{"compound": "PbGe4", "space_group": "R3m", "system": "in the unit cell of SnGe4", "method": "MS2", "calculated band gap [eV]": 0.00}
{"compound": "Zr3Au", "space_group": "P4/mmm", "system": "in the unit cell of Nb3Au", "method": "LDA+SOC", "calculated band gap [eV]": 0.00, "experimental value": "unstrained Zr3Au (Pm-3n): band gap 0 eV (a metal, no gap)"}
{"compound": "PtPdAgSi", "space_group": "P4mm", "method": "M06-SX", "calculated band gap [eV]": 0.00}
{"compound": "HfZr2VN2", "space_group": "Amm2", "method": "AM05", "calculated band gap [eV]": 0.00}
{"compound": "Ba3Lu4O9", "space_group": "R-3", "method": "HSE06 hybrid DFT", "calculated band gap [eV]": 4.98, "experimental value": "Ba3Lu4O9 (R3): band gap 5.64 eV (powder, diffuse reflectance)"}
{"compound": "coesite (SiO2)", "system": "ε_biax = -0.5% in the (010) plane", "method": "rev-vdW-DF2", "calculated band gap [eV]": 5.81, "experimental value": "unstrained SiO2 (phase not stated): band gap 9.0 eV (indirect)"}
{"compound": "BaPdN", "space_group": "P42/mmc", "method": "optB86b-vdW", "calculated band gap [eV]": 0.00}
{"compound": "Rb3SeO4H", "space_group": "P-43m", "system": "on the lattice of Cs3SeO4H", "method": "HSE06 hybrid DFT", "calculated band gap [eV]": 3.69}
{"compound": "WAgGa", "space_group": "P4/nmm", "method": "HSE12", "calculated band gap [eV]": 0.00}
{"compound": "Ba2InO3F", "space_group": "P4/nmm", "method": "HSEsol", "calculated band gap [eV]": 3.73, "experimental value": "band gap 4.28 eV (powder, diffuse reflectance)"}
{"compound": "YCdNS", "space_group": "R-3m", "method": "rVV10", "calculated band gap [eV]": 0.57}
{"compound": "MgSnAsP", "space_group": "I212121", "method": "HSE06 hybrid DFT", "calculated band gap [eV]": 1.67}
{"compound": "LaGaF6", "space_group": "Fm-3m", "method": "DD-r²SCANH", "calculated band gap [eV]": 12.64}
{"compound": "FeB", "space_group": "Cmcm", "system": "+6.75% shear, axes [100] and [001]", "method": "HSE06 hybrid DFT", "calculated band gap [eV]": 0.00, "experimental value": "unstrained FeB (Pnma): band gap 0 eV (a metal, no gap)"}
{"compound": "Ti3Co", "space_group": "Immm", "method": "HSE06 hybrid DFT", "calculated band gap [eV]": 0.00, "experimental value": "Ti3Co (phase not stated): band gap 0 eV (a metal, no gap)"}
{"compound": "Cd5BeS4Se2", "space_group": "Pmm2", "method": "HSE06 hybrid DFT", "calculated band gap [eV]": 2.09}